First-principles data

cubic BaTiO3 (Pm-3m) by r²SCAN => mean atomic volume 12.7 Å3/atom [experiment: volume = 13.61 Å³/atom (diffraction)]
(010) cementite-type Pd3P surface, 3.7 Å slab by r²SCAN => electronic density of states near the Fermi level (within about 0.2 eV) 0.743 states/eV per atom
CsCl-type MgPd (Pm-3m), (110) surface, 9.0 Å film by GGA-PBE => electron work function 4.05 eV
NbWReS6, atomically thin sheet by LDA => electron affinity 4.71 eV
InSe (R3m), sheet, 3 layers by PBE+D3(BJ) => calculated smallest valence-to-conduction band gap at the same k-point 0.882 eV [experiment: bulk InSe (rhombohedral, R3m): smallest direct gap = 1.35 eV]
B2NP (P3m1), neutral P monovacancy (V_P), cell size N_atoms = 36 by rSCAN => cell spin magnetic moment 1 μB, largest on-site spin moment 0.161 μB
anatase HfO2 (I41/amd), Pd substituting for Hf, under -0.5% of biaxial strain in the (001) plane, 1 in 10 by MACE-MPA-0+D3(BJ) (machine-learned potential) => energy of substitution 10.87 eV
ordered Ta0.8Nb0.2C (I4/mmm) by LDA (remark: doubtful: it includes the strain energy of another functional's geometry) => heat of formation -0.66 eV per atom